Q: What does DFT (PBEsol) give for hexagonal BaSi2(11-20) (space group #191) (slab thickness = 4.1 Å)?
A: The surface energy per unit area is 0.7 J/m2.

Q: What does DFT (PBEsol) give for the (010) surface of Cu2InAlO4 (space group C2/m) (4.6 Å film)?
A: The VBM depth below vacuum is 4.7 eV.

Task: estimate the DFT (PBEsol) result for an antimony atom occupying a phosphorus lattice site (site 3 of 4) in monoclinic ordered Ga0.5Al0.5As0.5P0.5 (space group #6) (1 out of 12).
Answer: a-axis lattice constant 6.482 angstrom, cell parameter along the b axis 11.83 angstrom, lattice constant c 6.819 angstrom, ⟨dNN⟩ (dopant site, 4-fold coordination) 2.589 angstrom and volumetric strain based on volume per atom 1.464 %

Task: estimate the r2SCAN+D3(BJ) result for a neutral hydrogen-site vacancy in cubic Mg3NH3 (space group #221) (56-site supercell).
Answer: maximum spin magnetic moment on a single atom 0.028 Bohr magnetons

Task: estimate the PET-OMat-S (machine-learned potential) result for Pt substituting for Ni (next to 3 Co, 8 Fe and 1 Ni) in Fe2CoNi (space group Pmm2) (1 in 6).
Answer: ΔE_sub -0.3 eV

Q: What does DFT (PBEsol) give for a gold atom occupying a mercury lattice site in cubic Na2HgSn (space group #216) (1 out of 8)?
A: The a-axis lattice constant is 7.166 angstrom, the ⟨dNN⟩ (dopant site, 8-fold coordination) is 3.028 angstrom and the volumetric strain based on volume per atom is -1.557 %.

Task: estimate the DFT (PBEsol) result for rhombohedral ordered Ga0.75Al0.25P0.25As0.75(11-20) (space group #160) (slab thickness = 4.0 Å).
Answer: VBM depth below vacuum 5.4 eV

Q: What does DFT (r2SCAN) give for a (110) film of PtNiZn2 (about 9 Å thick ({101} on the underlying tetragonal axes), with Pd for the outermost Ni)?
A: The work function is 4.9 eV.

Task: estimate the DFT (PBE) result for trigonal SnGe2SeTe2(010) (space group #156) (slab thickness = 6.3 Å).
Answer: EA 4.2 eV

Task: estimate the DFT (LDA) result for a germanium atom occupying a gallium lattice site (next to 2 P and 2 Sb) in orthorhombic Ga2AlP2Sb (space group #44) (in-plane biaxial strain of -2.25%, (001)-oriented ({001} in the tetragonal setting), 1 of 10 sites doped).
Answer: theoretical largest energy gap near the Fermi level 0.448 eV and theoretical gap between the highest occupied and lowest unoccupied levels 0.000 eV

Q: What does DFT (LDA) give for the (110) surface of MnZn (space group Pm-3m) (12.7 Å film) (remark: not the ground state)?
A: The surface energy per unit area is 2.6 J/m2.

Task: estimate the PET-OMat-S (machine-learned potential) result for Mg2Zn2SSeTe2 (space group Pm).
Answer: speed of sound (shear waves, polycrystal) 2.122 km s⁻¹ and Debye temperature ΘD from the average sound velocity 234.4 K

Task: estimate the DFT (PBEsol) result for neutral hydrogen at an interstitial site in ReO3-type ScF3 (supercell of 32 atoms, under scandium-rich conditions).
Answer: defect formation energy 2.3 eV

Q: What does SevenNet-0 (machine-learned potential) give for SnO2 (space group P6222)?
A: The atomic volume is 23 Å3/atom.
Measurements on SnO2 (P42/mnm) find a volume of 11.92 Å³/atom (diffraction).

Task: estimate the DFT (PBEsol) result for a neutral silicon-site vacancy (site 1 of 3) in trigonal Ti2Si3C5 (space group #156) (30-atom supercell, elemental reference states) (remark: doubtful: it includes the strain energy of another functional's geometry).
Answer: defect formation energy 7.4 eV

Task: estimate the MACE-MPA-0 (machine-learned potential) result for orthorhombic ordered Hf0.5Zr0.5H2 (space group #74) (remark: doubtful: it relaxed to a cell whose proportions differ from the given one's by over 8%).
Answer: ΔHf -0.6 eV per atom

Q: What does PBEsol+D3(BJ) give for tetragonal Na4H3F(110) (space group #123) (slab thickness = 4.7 Å)?
A: The EA is 0.9 eV.

Task: estimate the DFT (PBE) result for a zinc atom occupying a boron lattice site in hexagonal Mg3BN3 (space group #194) (1 out of 8).
Answer: a-axis lattice constant 3.563 angstrom, lattice constant c 16.36 angstrom, ⟨dNN⟩ (dopant site, 2-fold coordination) 1.793 angstrom and volumetric strain based on volume per atom 1.324 %

Task: estimate the DFT (PBEsol) result for orthorhombic TiNiSi2(100) (space group #31) (slab thickness = 5.7 Å).
Answer: density of states N(E) averaged over approximately EF ± 0.2 eV 0.717 states/eV per atom

Q: What does rVV10 give for tetragonal WReO6 (space group #123)?
A: The density of states N(E) averaged over approximately EF ± 0.4 eV is 0.175 states/eV per atom.

Q: What does PBE0 give for orthorhombic ordered Si0.5Ge0.5O2 (space group #20) (remark: doubtful: it includes the strain energy of another functional's geometry)?
A: The enthalpy of mixing ΔH_mix from the P41212 end members SiO2 and GeO2 is 14.99 meV atom⁻¹.

Task: estimate the DFT (PBE) result for a rubidium atom occupying a barium lattice site in rhombohedral BaTiO3 (-1% biaxial strain in the (0001) plane, 1/7 doping).
Answer: a-axis lattice constant 5.691 angstrom, lattice constant c 7.109 angstrom, ⟨dNN⟩ (dopant site, 12-fold coordination) 2.903 angstrom and volumetric strain based on volume per atom -0.087 %

Task: estimate the DFT (PBE) result for the (110) surface of 3C-SiC (space group F-43m) (9.3 Å film, hydrogen-capped).
Answer: EA 3.1 eV

Task: estimate the DFT (PBEsol) result for an arsenic atom occupying a germanium lattice site (10-fold site) in tetragonal Ta5Ge3 (space group #140) (with 16.7% arsenic).
Answer: density of states N(E) averaged over approximately EF ± 0.4 eV 0.438 states/eV per atom

Q: What does PBE+D4 give for a neutral Se vacancy (3-fold site) in laitakarite (Bi4Se3) (space group R-3m) (under +0.8% of biaxial strain in the (0001) plane, 28-atom cell, Bi-rich) (remark: doubtful: it includes the strain energy of another functional's geometry)?
A: The defect formation energy is 1.4 eV.

Q: What does DFT (LDA) give for the (10-10) surface of wurtzite MgTe (space group P63mc) (16.0 Å film) (remark: doubtful: it includes the strain energy of another functional's geometry)?
A: The surface energy per unit area is 0.4 J/m2.

Task: estimate the PBE+D3(BJ) result for a sheet of InGaSeTe (space group P3m1) (3 layers) (remark: doubtful).
Answer: EA 4.5 eV

Task: estimate the TPSS result for trigonal Cd2MgS3(11-20) (space group #156) (slab thickness = 6.1 Å).
Answer: VBM depth below vacuum 6.0 eV

Task: estimate the DFT (PBE) result for Cl substituting for O (site 1 of 5) in Y2GeSiO7 (space group Cm) (1 in 21).
Answer: theoretical largest energy gap near the Fermi level 1.817 eV and theoretical gap between the highest occupied and lowest unoccupied levels 0.724 eV

Q: What does DFT (r2SCAN) give for γ-MoC(11-20) (space group #187) (slab thickness = 8.7 Å) (remark: doubtful: it includes the strain energy of another functional's geometry)?
A: The surface energy per unit area is 3.6 J/m2.

Q: What does PBE+D3(BJ) give for rhombohedral ordered Cs0.5Rb0.5H(11-20) (space group #166) (slab thickness = 8.8 Å)?
A: The VBM depth below vacuum is 2.7 eV.

Task: estimate the DFT (PBEsol) result for chalcopyrite CuAlS2(110) (slab thickness = 7.4 Å).
Answer: VBM depth below vacuum 5.6 eV